Crystal  Space group  Case  Functional  Remark  Top optical phonon [cm⁻¹]  observed
Cu3SbSe4  P-43m  -  PBEsol  without LO-TO splitting  203  -
NiAl4Si  P4/mmm, No. 123  on the lattice of PtAl4Si  HSE06  doubtful; without LO-TO splitting  363  -
MgSnS2  P63mc  -  LDA  without LO-TO splitting  402  -
Zr2PtPdSi2  P-6m2  -  PET-OMAD-S (machine-learned potential)  without LO-TO splitting  381  -
ZrRh2Cu  Fm-3m, No. 225  -  SevenNet-l3i5 (machine-learned potential)  without LO-TO splitting  170  -
Sr2IrH5  I4mm, No. 107  +3.6% uniaxial strain along [001], other dimensions held  r2SCAN  without LO-TO splitting  1987  -
HfZrO4  P2_1/c, No. 14  -  r2SCAN  without LO-TO splitting  797  -
Pd4Al3  Immm, No. 71  -  PET-OMat-S (machine-learned potential)  without LO-TO splitting  324  -
La5ScIn2N2  I4/mmm, No. 139  -  SevenNet-0 (machine-learned potential)  without LO-TO splitting  471  -
La2TlO4F  C2/m  -  PBEsol  without LO-TO splitting  473  -
anatase HfO2  I4_1/amd, No. 141  -2% uniaxial strain along [001]  r2SCAN  without LO-TO splitting  657  unstrained HfO2 (monoclinic, P21/c): highest zone-centre phonon = 774 cm⁻¹ (highest Raman-active mode, Raman spectroscopy)
SnGeSi  P3m1, No. 156  -  SevenNet-l3i5 (machine-learned potential)  without LO-TO splitting  399  -
L10 TaIr  -  -  HSE06  without LO-TO splitting  179  -
Fr2AsCl5  I4mm, No. 107  -0.75% biaxial strain in the (001) plane  PBEsol  without LO-TO splitting  358  -
In5Ga2As7  I-4m2, No. 119  -  PET-OMAD-S (machine-learned potential)  without LO-TO splitting  245  -
Pd2AuZn3  P4/mmm  at 10 GPa  r2SCAN  without LO-TO splitting  224  -
GaAl2As3  P6_3mc, No. 186  -  PBEsol  without LO-TO splitting  381  -
SrGaB2O6  R-3  -0.5% biaxial strain in the (0001) plane  PET-OMat-S (machine-learned potential)  without LO-TO splitting  1181  -
K2CuBi  Cmcm  -  HSE06  without LO-TO splitting  209  -
spinel Ni2GeO4  -  -2% biaxial strain in the (001) plane  HSE06  without LO-TO splitting  792  -
MnIn  P6/mmm, No. 191  -2% uniaxial strain along [11-20]  SevenNet-0 (machine-learned potential)  without LO-TO splitting  242  -
Ag2Al2STe3  C2  at 1.5 GPa  r2SCAN  without LO-TO splitting  413  -
Li2HgSnSeTe3  Cm, No. 8  +2.4% uniaxial strain along [010], other dimensions held  PET-OMat-S (machine-learned potential)  without LO-TO splitting  322  -
HfCuSi2  P4/nmm, No. 129  +1.2% biaxial strain in the (001) plane  r2SCAN  without LO-TO splitting  353  -
ScAsO4  P2/c, No. 13  -  PBEsol  without LO-TO splitting  780  -
BaAuZnIn  R3m  -  HSE12s  without LO-TO splitting  156  -
Ag3NbSeTe3  R3m, No. 160  -  PBEsol  without LO-TO splitting  278  -
LaAgSi  I4_1md, No. 109  +2.4% biaxial strain in the (001) plane  HSE06  without LO-TO splitting  289  -
CrSiTe3  R-3, No. 148  +1.6% uniaxial strain along [1-100]  PET-OMat-S+D3(BJ) (machine-learned potential)  without LO-TO splitting  499  unstrained CrSiTe3 (R-3): highest zone-centre phonon = 518.4 cm⁻¹ (single crystal, high-resolution Raman)
Sn2Si3C4Ge  P3m1, No. 156  +1% uniaxial strain along [11-20], other dimensions held  PBEsol  without LO-TO splitting  796  -
zinc blende GaN  -  at 4 GPa  GFN1-xTB (tight binding)  without LO-TO splitting  434  GaN (F-43m) at ambient pressure: highest zone-centre phonon = 552 cm⁻¹
SrCaO2  R-3m, No. 166  -  r2SCAN  without LO-TO splitting  457  -